First-principles data

formula & symmetry & system & method & cell volume per atom [Å³ per atom] & lab value \\
\hline
LaNi & P6₃/mmc & - & MACE-MPA-0 (machine-learned potential) & 23.4 & - \\
HfZrSSe₃ & Pm & - & DFT-LDA & 22.8 & - \\
delafossite silver aluminate & R3̄m & - & HISS & 10.9 & AgAlO2 (P63/mmc): volume 11.09 Å³/atom (diffraction) \\
PdNiGe & P4/nmm & - & r2SCAN meta-GGA & 13.5 & - \\
Ba₂Co₃Rh₃Pb₄ & P6/mmm & 2 + 2 superlattice & DFT (PBEsol) & 20.7 & - \\
silver gallium selenide (AgGaSe₂) & P4̄m2 & - & DFT-LDA & 23.6 & AgGaSe2 (I-42d): volume 24.42 Å³/atom (diffraction) \\
BaSrCaSnO & Pmmm & 1 + 1 superlattice & MACE-MPA-0+D3(BJ) (machine-learned potential) & 27.2 & - \\
AlB2-type tantalum diboride & P6/mmm & - & DFT (PBEsol) & 9.0 & volume 8.90 Å³/atom (diffraction) \\
Ti2ZnCdMg4 & P4/mmm & 2 + 2 superlattice & SevenNet-0 (machine-learned potential) & 19.4 & - \\
TaNbZn₄Tl₂ & P4/mmm & 1 + 1 superlattice & SevenNet-l3i5 (machine-learned potential) & 17.6 & - \\
Ti₃Sn & Pm3̄n & - & r2SCAN+rVV10 & 17.7 & - \\
FeNi₄Pt & Amm2 & - & PET-OMat-S (machine-learned potential) & 11.8 & - \\
indium monotelluride (InTe) & P6₃/mmc & - & SCAN & 30.3 & InTe (Fm-3m): volume 29.22 Å³/atom (diffraction) \\
MnNiAl₂ & P4/mmm & - & MACE-MPA-0 (machine-learned potential) & 12.6 & - \\
Sc₂TeSe & R3m & - & PET-OMAD-S (machine-learned potential) & 21.9 & - \\
LaCuAuGaGe & Imm2 & 3 + 3 superlattice & HSE06 hybrid DFT & 19.8 & - \\